Sc3Mg2Tc in P-3m1 by revTPSS => enthalpy of formation -0.04 eV atom⁻¹
As3In5Se3 in Cm by r2SCAN+rVV10 => enthalpy of formation -0.49 eV atom⁻¹
Cu3O5Sr2 in Cmmm by r2SCAN => enthalpy of formation -1.70 eV atom⁻¹
Ga3Ni12Sn in Im-3m by r2SCAN => enthalpy of formation -0.23 eV atom⁻¹
Ho2PoS2 in Immm by HSE06 => enthalpy of formation -1.99 eV atom⁻¹
Bi3LaTe6 in R3m by r2SCAN+rVV10 => enthalpy of formation -0.62 eV atom⁻¹
V7W in Im-3m by r2SCAN => enthalpy of formation -0.02 eV atom⁻¹
Sc2GeAs in Cmcm by r2SCAN+rVV10 => enthalpy of formation -1.25 eV atom⁻¹
Er2FeGa8 in P4/mmm by r2SCAN => enthalpy of formation -0.44 eV atom⁻¹
Mn2VO5 in Pnma by HSE06 => enthalpy of formation -2.17 eV atom⁻¹
GeTe2 in P63/mmc by r2SCAN+D4 => enthalpy of formation 0.12 eV atom⁻¹
L21 AlHfNi2 by r2SCAN => enthalpy of formation -0.65 eV atom⁻¹; vs experiment: formation enthalpy -232.8 kJ/mol (high-temperature direct synthesis calorimetry)
beta-O7V2Zn2 in C2/m by r2SCAN => enthalpy of formation -2.22 eV atom⁻¹
AlMg2Sc in P4mm by r2SCAN => enthalpy of formation -0.14 eV atom⁻¹
CaFeO3 in Pnma by r2SCAN => enthalpy of formation -2.27 eV atom⁻¹
MnNdSi in P4/nmm by r2SCAN => enthalpy of formation -0.62 eV atom⁻¹